crystal, symmetry, case, method, remark, result, experimental value
Rh6CuNiGa8, I4/mmm, -, N12, doubtful: it includes the strain energy of another functional's geometry, ΔH_f -0.7 eV/atom, -
BSe, Fmm2, -, LAK, -, calculated energy band gap 2.4 eV, -
AuGaSSe, P3m1, same cell size and shape as InGaSSe, LDA, -, electronic DOS in a window of about ±0.2 eV centered on the Fermi energy 0.713 states/eV per atom; average v_F 3.985 10⁵ m/s, -
Pt3Cu4, R3m, at 1.5 GPa, r²SCAN, -, unit cell dimension a 2.692 Å; lattice constant c 44.58 Å; density 14.95 g/cc; avg. NN distance r_NN 2.572 Å; shortest Cu–neighbor distance in the first coordination shell 2.494 Å; maximum distance from Cu to its first-shell neighbors 2.692 Å, -
Ba2Au3In4Ga, P-4m2, -1.5% biaxial strain in the (100) plane, LDA, -, calculated energy band gap 0.0 eV, -
SrFe2O6, P6_3/mcm, -, MACE-MPA-0 (machine-learned potential), not the ground state; without LO-TO splitting, maximum zone-center phonon frequency (no LO-TO splitting) 502 cm⁻¹, -
Al3B3Sb4As2, P3m1, -, r²SCAN, -, density 4.756 g/cc; avg. NN distance r_NN 2.341 Å; unit cell dimension a 3.922 Å; lattice constant c 19.66 Å; average Sb-site bond length (first coordination sphere) 2.442 Å, -
MnCo4Al5, P4/mmm, -, SevenNet-0 (machine-learned potential), -, ΔH_f -0.6 eV/atom, -
Nb2Se3, P2_1/m, +1.2% (100) biaxial strain, HSE06, -, calculated energy band gap 0.0 eV, "unstrained Nb2Se3 (P21/m): band gap = 0 eV (a metal, no gap)"
CeRhNiSnSb, P4/nmm, -, r²SCAN, doubtful: the cell isn't fully relaxed, electronic DOS in a window of about ±0.2 eV centered on the Fermi energy 0.690 states/eV per atom; near-E_F spin polarization 28.12 %; largest local magnetic moment (spin contribution) 0.928 μB, -
CrCo2, Cmcm, +2% (001) biaxial strain, HSE06, -, calculated energy band gap 0.0 eV, -
Sc6AlSn, P4/mmm, -, PBEsol, -, electronic DOS in a window of about ±0.2 eV centered on the Fermi energy 1.641 states/eV per atom, -
K2MnBr4, I4/mmm, on the lattice of Rb2MnBr4, PBEsol, -, shear modulus (VRH average) 7.57 GPa; polycrystalline Young's modulus (Hill) 19.26 GPa; elastic stiffness coefficient c11 31.58 GPa; elastic stiffness coefficient c12 6.34 GPa; elastic stiffness coefficient c13 7.65 GPa; elastic stiffness coefficient c33 21.82 GPa, -
Ti5Cu6Al, Immm, -, optB88-vdW+SOC, -, electronic DOS in a window of about ±0.4 eV centered on the Fermi energy 0.933 states/eV per atom; largest local magnetic moment (spin contribution) 0.827 μB; largest magnitude of the atomic orbital moment μ_L 0.007 μB, -
La2Fe2Ag, Cmmm, -, MACE-MPA-0 (machine-learned potential), -, shear modulus (VRH average) 19.40 GPa; polycrystalline Young's modulus (Hill) 51.10 GPa; Poisson's ratio ν_H in the Hill approximation 0.317; polycrystalline longitudinal elastic wave velocity v_l 3.164 km/s; polycrystalline transverse sound velocity 1.637 km/s; θ_D from elastic constants 192.3 K, -
HfScIr2, P4_2/mmc, -, HSE06, doubtful: it includes the strain energy of another functional's geometry, ΔE relative to the Fm-3m configuration 5.923 meV/atom, -